According to GGA-PBE, tetragonal NdIrAl4Si2 (P4/mmm) (nonmagnetic calculation) has an energy of formation of -0.60 eV/atom.

According to r²SCAN, orthorhombic YCoGa2 (Cmcm) has a density of 6.92 g/cm³, an energy above competing phases of 75 meV/atom, a cohesive energy of 4.14 eV/atom and a states at Fermi level of 0.61 per eV per atom.

At the r²SCAN level, hexagonal LuNi2Al3 (P6/mmm) shows a volume of 15.2 Å³/atom.

At the r2SCAN+U level, Ni5Te2O12 (R-3) shows an energy of formation of -1.13 eV/atom.

According to r²SCAN, trigonal K2NaAl(BO3)2 (P-3m1) has a net moment of 0.00 μB/atom.

According to r²SCAN, Ba2PdO2Cl2 (I4/mmm) has a volume of 20.7 Å³/atom.

According to r2SCAN+rVV10, BeNbBr6 (P1) has a density of 4.49 g/cm³, an energy above competing phases of 88 meV/atom and a cohesive energy of 3.44 eV/atom.

According to r²SCAN, monoclinic Sc6BeP (P2_1/m) has a volume of 20.9 Å³/atom.

According to r2SCAN+U, monoclinic Bi2FeO2F4 (P2_1/c) has a net moment of 0.00 μB/atom.

At the r²SCAN level, Na6(C2)(CN2)2 (Fmmm) shows a volume of 13.6 Å³/atom.

At the HSE level, cubic MgZrF6 shows a theoretical band gap of 9.18 eV.

At the r²SCAN level, Ca2TiReO6 (P21/c) shows a density of 5.96 g/cm³.

At the r²SCAN level, hexagonal CaCdGe (P-62m) shows a density of 5.43 g/cm³, an energy above competing phases of -68 meV/atom, a cohesive energy of 2.92 eV/atom and a states at Fermi level of 0.04 per eV per atom.

At the r²SCAN level, orthorhombic KNaCuAs (Pmmn) shows a density of 3.42 g/cm³ and a cohesive energy of 2.60 eV/atom.

Experimentally, SiO2 (P42/mnm) has an optical gap of 8.75 eV (single crystal, 290 K, optical absorption threshold). At the r²SCAN level, monoclinic SiO2 (P2_1) shows a theoretical least direct gap of 6.46 eV.

In the lab, NaMnSi2O6 (C2/c) shows a density of 3.51 g/cm³ (clinopyroxene). At the r2SCAN+U level, NaMnSi2O6 (C2/c) shows a density of 3.59 g/cm³.

According to HSE, trigonal KNaZn2P2 (P-3m1) has a net moment of 0.00 μB/atom.

According to r2SCAN+rVV10, tetragonal YNi2Ge2 (I4/mmm) has a density of 7.42 g/cm³, an energy above competing phases of -45 meV/atom, a cohesive energy of 5.19 eV/atom and a states at Fermi level of 0.60 per eV per atom.

At the r²SCAN level, tetragonal Na2Li2Sn3S8 (P-4) shows a volume of 24.9 Å³/atom.

According to r2SCAN+rVV10, tetragonal Hf5Nb2Te4 (I4mm) has an energy of formation of -0.61 eV/atom.

At the GGA-PBE level, Ti2FeAl (P4/mmm) shows a density of 5.03 g/cm³, a cohesive energy of 5.08 eV/atom and a states at Fermi level of 0.86 per eV per atom.

At the r2SCAN+U level, triclinic AlCrO3(AsO4) (P1) shows an energy of formation of -1.94 eV/atom.

According to r²SCAN, La4PdO7 (C2/m) has a bulk modulus of 126 GPa.

At the r²SCAN level, Mn5Fe2S8 (P-42m) shows a volume of 21.4 Å³/atom.

According to GGA-PBE, tetragonal YOs4B4 (P4_2/n) has a volume of 12.7 Å³/atom.

According to r2SCAN+rVV10, trigonal Be3CrO5H (P-3m1) has a theoretical least direct gap of 2.37 eV.

At the r²SCAN level, hexagonal MgTiB (P6_3/mmc) (nonmagnetic calculation) shows a density of 3.17 g/cm³, a cohesive energy of 4.72 eV/atom and a states at Fermi level of 0.37 per eV per atom.

At the GGA-PBE level, Mg2OTe (Pna21) shows a theoretical band gap of 1.52 eV.

According to r²SCAN, monoclinic NiMnS4 (P2_1/c) has a spin polarisation of a current along its best direction of 0.0 %, a largest altermagnetic splitting of 0.00 eV, a mean altermagnetic splitting of 0.000 eV and a lead of the best altermagnetic order over the best other of -25.1 meV per magnetic atom.

According to r²SCAN, chalcopyrite MgSiAs2 has an electronic permittivity by r2SCAN of 8.71.

At the r2SCAN linear response level, tetragonal Rb3NiPd2F9 (P4/mmm) shows a magnon bandwidth by linear response of 357 meV, a Curie-Weiss temperature by linear response of -743 K, a magnon speed by linear response of 82.5 km/s and a mean-field Néel temperature by linear response of 985 K.

At the r2SCAN+rVV10 level, tetragonal KTlO2 (I4/mcm) shows a density of 6.87 g/cm³, an energy above competing phases of 182 meV/atom and a cohesive energy of 3.31 eV/atom.